Calculations on scheelite-type PbMoO4 with r2SCAN yield an atomic volume of 15.0 Å³ per atom. Experimentally, PbMoO4 (I41/a) has a volume of 14.88 Å³/atom (diffraction).

Calculations on sodium gallium hydride (Na2GaH5) (space group #141) with r2SCAN yield a ΔE_f of -0.17 eV/atom.

With r2SCAN, we obtain for the (0001) surface plane of Ni-In compound Ni5In (space group #191) (remark: perhaps lowered by a distortion) a specific surface energy of 1.81 J/m2.

With r2SCAN, we obtain for the Sr-Pd-Sn compound SrPdSn3 (space group #107) a D_calc of 6.94 g/cm³, a decomposition energy (negative if stable) of -15 meV/atom, a cohesive energy of the solid of 3.73 eV/atom and a DOS at the Fermi level of 0.36 per eV per atom.

With r2SCAN, we obtain for a (010)-oriented KAsO2 surface (space group #9) a specific surface energy of 0.22 J/m2.

With r2SCAN, we obtain for the Nd-Co-Al compound Nd2Co3Al9 (space group #63) an atomic volume of 16.1 Å³ per atom.

Calculations on sodium bismuth oxide (Na3BiO4) (space group #13) (gap: HSE06, wavelength: 589, thickness: 500) with r2SCAN yield a calculated Kane parameter E_p for the transition across the lowest direct bandgap of 0.34 eV.

Calculations on Cu2HgSiS4 (space group #31) with HSE06 yield a ΔE_f of -0.53 eV/atom.

With HSEsol, we obtain for Zn3MnS4 (space group P3m1) a ΔE_f of -1.02 eV/atom.

With r2SCAN, we obtain for the (107) surface plane of thorium bismuth nitride (Th3Bi2N2) (space group #139) a specific surface energy of 0.83 J/m2.

With r2SCAN, we obtain for the (100) surface of V6Mo5Al (space group Immm) a workfunction of 4.69 eV.

With a learned potential, quasi-harmonic to first order, on a structure that the potential relaxed and DFT didn't, we obtain for SrCeN2 (space group R-3m) an orientationally averaged coefficient of linear thermal expansion α at room temperature from a machine-learned interatomic potential of 9.4 ppm/K, a linear thermal expansivity α averaged over 300–1000 K with a machine-learned force field of 10.1 ppm/K, a Grüneisen γ (300 K, ML potential) of 1.67, a thermal pressure coefficient at room temperature from a machine-learning potential of 3.59 MPa/K, an α_a(300 K) from a machine-learned interatomic potential of 8.7 ppm/K and a linear thermal expansion coefficient along the b axis at room temperature from a machine-learned potential of 8.7 ppm/K.

With r2SCAN+rVV10, we obtain for bismuth sulfide (Bi8S3) (space group #166) a rigidity modulus of 19 GPa and a Young's modulus of 49 GPa.

Calculations on barium indium selenide (BaIn4Se7) (space group #31) with G0W0@r2SCAN yield a calculated minimum direct gap minus fundamental gap from G0W0, excluding exciton binding of 0.00 eV.

Calculations on CsCu2I3 (space group Cmcm) with r2SCAN+rVV10 yield a D_calc of 5.23 g/cm³, a decomposition energy (negative if stable) of 6 meV/atom and a cohesive energy of the solid of 2.96 eV/atom. As measured, it has a density of 5.01 g/cm³ (single crystal).

Calculations on BaAs2 (space group Pc) with r2SCAN yield a calculated energy band gap of 0.59 eV.